Simulation summary

r2SCAN run on InGa2Al3P6 [P3m1] finished: lowest optical phonon at the zone centre (negative if imaginary) = 45.02 cm⁻¹, mean electronic relative permittivity = 8.293, long-wavelength refractive index (mean over directions) = 2.880
HSE06 run on 2H-CuYO₂, [0001] axis strained uniaxially by +0.8% finished: volume = 15.4 Å³ per atom
PET-MAD-S 1.6 (machine-learned potential) run on rhombohedral LaAlO3 [R-3c], +1.6% biaxial strain in the (10-10) plane finished: mean lattice thermal conductivity at 300 K = 8.290 W/(m K), lattice thermal conductivity across the c axis at 300 K = 7.785 W/(m K), lattice thermal conductivity along the c axis at 300 K = 9.299 W/(m K), mean lattice thermal conductivity at 300 K with a single isotope of each element = 8.296 W/(m K) [experiment: unstrained LaAlO3 (R-3c): thermal conductivity 9 W/(m K) (295 K), thermal conductivity 11.5 W/(m K) (295 K, dc heated bar), thermal conductivity 32 W/(m K) (single crystal, substrate at superconducting YBCO bolometer operating temperature)]
HSE06 run on Hg₃Mg₃S₄Te₂ [P3m1, No. 156] finished: mean electron mass = 0.13 electron masses
r2SCAN+rVV10 run on Cu₄FeS₄ [I4̄2m, No. 121], 1.5 GPa finished: net moment = 0.44 μB per atom
mBEEF run on AgY₂C [R3̄m, No. 166] finished: volume = 21.3 Å³ per atom
SevenNet-0 (machine-learned potential) run on Sn₂Pb₃S₃Se₂ [R3m, No. 160], 0.5 GPa finished: lowest optical phonon at the zone centre (negative if imaginary) = -35.56 cm⁻¹
r2SCAN run on Cu₂BaGeSe₄ [I222, No. 23] finished: mean electron mass = 0.38 electron masses
r2SCAN run on BiMn₂S [C2/m, No. 12] finished: lattice constant a = 6.536 Å, lattice constant b = 3.775 Å, lattice constant c = 7.070 Å, density = 7.021 g/cm³, mean distance to the nearest neighbour = 2.681 Å, mean distance from S to its 6 nearest neighbours = 2.605 Å
rVV10 run on monoclinic As2Se3 [P21/c], -3% uniaxial strain along [001] finished: energy relative to the unstrained cell = 5.183 meV/atom, uniaxial stress, positive in tension = -2.023 GPa
PBEsol+D3 run on Sr3As2 [P-3m1] finished: mean electron mass = 0.15 electron masses
v2-sregTM run on CrCuSe₂ [R3m, No. 160], 10 GPa finished: net moment = 0.75 μB per atom
PET-MAD-S 1.6+D3(BJ) (machine-learned potential) run on Al₂InP₂As [P3m1, No. 156] (remark: without LO-TO splitting) finished: top optical phonon = 438 cm⁻¹
PET-OMat-S (machine-learned potential) run on YbRu2Si2 [I4/mmm] finished: volume = 16.4 Å³ per atom
PBEsol+DMFT run on MoSe₂ [P6₃mc, No. 186] finished: largest lasting moment of a d shell in the paramagnet = 0.059 μB, largest instantaneous moment of a d shell = 1.796 μB, mass enhancement of the quasiparticles = 1.121
LDA (VWN) run on Ru₆Nb₄YLa [I4/mmm, No. 139] finished: density of states within about 0.4 eV of the Fermi level = 0.743 states/eV per atom
HSE12s+SOC run on ordered Ba₀.₅Ca₀.₅Au [P4/mmm, No. 123] finished: density of states within about 0.2 eV of the Fermi level = 0.531 states/eV per atom
HSE06 run on NaCl₂ [C2/m, No. 12] (remark: doubtful: it relaxed to a cell whose proportions differ from the given one's by over 8%) finished: energy of formation = -1.28 eV per atom
HSE06 run on Sr2ZnIn3 [Cm] (remark: doubtful: it includes the strain energy of another functional's geometry) finished: energy of formation = -0.47 eV per atom
LDA run on PtBa₂Se [P4/mmm, No. 123] finished: calculated band gap = 0.91 eV
optB86b-vdW run on Sr₄Ba₃O₇ [Immm, No. 71] finished: calculated smallest direct gap = 2.457 eV
mBEEF run on SrYIr4 [F-43m] finished: energy of formation = -0.51 eV per atom
PBEsol run on Al₂ZnW [I4̄m2, No. 119], +1% equibiaxial strain in (001) (remark: without LO-TO splitting) finished: top optical phonon = 345 cm⁻¹
MACE-MPA-0 (machine-learned potential) run on Ir₂SrB₂ [Fddd, No. 70] finished: volume = 15.7 Å³ per atom [experiment: volume 15.19 Å³/atom (diffraction)]